With HISS, we obtain for Al<sub>2</sub>Sr<sub>3</sub>O<sub>6</sub> (space group I4/mmm) a computed direct band gap of 4.585 eV. In the lab, Al2Sr3O6 (Pa-3) shows a band gap of 6.3 eV. Calculations on AlAgZr<sub>2</sub> (space group P4/mmm) with PBEsol yield a lowest ω<sub>opt</sub>(Γ) (< 0 if imaginary) of 114.5 1/cm. With HSE06, we obtain for Be<sub>2</sub>KBO<sub>3</sub>F<sub>2</sub> (space group R32) a computed direct band gap of 7.871 eV. In the lab, Be2KBO3F2 (R32) shows an optical gap of 8.45 eV (UV absorption edge). Calculations on AgInTe2 (space group I-42d) (+2.25% uniaxial strain along [110]) with HSE06 yield a unit-cell parameter a of 6.608 Å, a unit-cell edge length c of 12.63 Å, a theoretical density of 5.756 g cm⁻³, an average nearest-neighbor distance ⟨d<sub>NN</sub>⟩ of 2.813 Å, a minimum first-shell distance around Ag of 2.817 Å and a maximum first-shell bond length around silver of 2.830 Å. In the lab, unstrained AgInTe2 (chalcopyrite, I-42d) shows a = 6.43, c = 12.64 Å (polycrystal, X-ray powder diffraction) and a density of 6.12 g/cm³ (X-ray). Calculations on BaSi (space group Cmcm) with LAK (remark: doubtful: it includes the strain energy of another functional's geometry) yield a formation energy of -0.42 eV/atom. In the lab, it shows a formation enthalpy of -100 kJ/mol (give or take 0.03, by Knudsen effusion). Calculations on InAl3Se4 (space group P63mc) (on the lattice of InAl3Te4) with DD-RSH-CAM yield a computed energy gap of 1.53 eV. With PET-OMAD-S (machine-learned potential), we obtain for Cu<sub>2</sub>NaPSeS<sub>3</sub> (space group Cm) an atomic volume of 19.2 Å³/atom. With HSE06, we obtain for TaCu<sub>3</sub>S<sub>3</sub>Te (space group R3m) a formation energy of -0.68 eV/atom. Calculations on AuKTe (space group P6<sub>3</sub>/mmc) with PBEsol0 (remark: doubtful) yield a computed energy gap of 0.51 eV. Calculations on AlIn<sub>2</sub>As<sub>3</sub> (space group P-3m1) with rSCAN (remark: doubtful) yield a density of states within about 0.2 eV of the Fermi energy of 0.458 states/eV per atom. Calculations on Sc3In3Ga2N8 (space group P2/m) (+2.4% biaxial strain in the (010) plane) with r²SCAN yield a strain energy per atom of 16.30 meV per atom and a mean in-plane stress σ<sub>∥</sub> (positive = tensile) of 9.184 GPa. With r²SCAN, we obtain for GaAuI<sub>4</sub> (space group I-4) (on the lattice of AgGaI4) an average nearest-neighbor distance ⟨d<sub>NN</sub>⟩ of 2.617 Å. With r²SCAN, we obtain for Na2Mg2PBi (space group P4mm) a theoretical density of 3.727 g cm⁻³, an average nearest-neighbor distance ⟨d<sub>NN</sub>⟩ of 2.828 Å, a unit-cell parameter a of 4.503 Å, a unit-cell edge length c of 7.351 Å and a Na-site bond distance averaged over the first neighbor shell of 3.457 Å. With PBEsol, we obtain for LiHg2BSe4 (space group I-4) (-3% biaxial strain in the (001) plane) (remark: without LO-TO splitting) a highest phonon wavenumber at q = 0 (without LO–TO splitting) of 592 1/cm. With r2SCAN-L, we obtain for Mo (+3% uniaxial strain along [001]) a product of resistivity and electron mean free path in the ab plane of 6.256 10⁻¹⁶ Ω m², a c-axis resistivity scaling figure of merit (ρ<sub>0λ</sub>) of 6.255 10⁻¹⁶ Ω m², a strain energy per atom of 16.10 meV per atom and an axial stress under uniaxial loading (tensile positive) of 10.59 GPa. Calculations on Ti<sub>3</sub>TaC<sub>4</sub> (space group Pm-3m) with WC yield a density of states within about 0.2 eV of the Fermi energy of 0.224 states/eV per atom. With HSE12s, we obtain for Ge2Sn (space group I-4m2) a density of states within about 0.2 eV of the Fermi energy of 0.007 states/eV per atom. Calculations on PNO (space group Cc) (+3% biaxial strain in the (001) plane) with HSE12s yield a computed direct band gap of 7.293 eV. With HSE06, we obtain for TlAuYLi (space group F-43m) a computed energy gap of 0.16 eV. Calculations on IrNiLa<sub>2</sub> (space group Cm) with optB88-vdW yield a computed energy gap of 0.00 eV. Calculations on B3 BeTe (+1.5% uniaxial strain along [001], other dimensions held) with r²SCAN yield an average nearest-neighbor distance ⟨d<sub>NN</sub>⟩ of 2.464 Å, a minimum first-shell distance around Be of 2.464 Å and a maximum first-shell bond length around beryllium of 2.464 Å. Calculations on InSc<sub>6</sub>N<sub>7</sub> (space group R-3) with r²SCAN yield a lowest ω<sub>opt</sub>(Γ) (< 0 if imaginary) of 161.8 1/cm, a lattice thermal conductivity at 300 K, averaged over x, y and z of 14.68 W/(m·K), a lattice contribution to the thermal conductivity normal to the c axis at 300 K of 14.78 W/(m·K), a lattice thermal conductivity in the c direction at 300 K of 14.46 W/(m·K) and an orientation-averaged phonon thermal conductivity at 300 K for isotopically pure material of 14.69 W/(m·K). With MACE-MPA-0 (machine-learned potential), we obtain for BiNa<sub>2</sub>IO<sub>6</sub> (space group Fm-3m) a lowest ω<sub>opt</sub>(Γ) (< 0 if imaginary) of -131.4 1/cm. With r²SCAN, we obtain for SrRu3Ga2 (space group P6/mmm) (remark: doubtful) an arithmetic mean of the Voigt and Reuss shear moduli of 65.18 GPa, a Young's modulus (Voigt–Reuss–Hill average) of 168.5 GPa, an elastic tensor component C<sub>11</sub> of 212.7 GPa, an elastic tensor component C<sub>12</sub> of 87.50 GPa, an elastic tensor component C<sub>13</sub> of 95.18 GPa and an elastic tensor component C<sub>33</sub> of 242.1 GPa.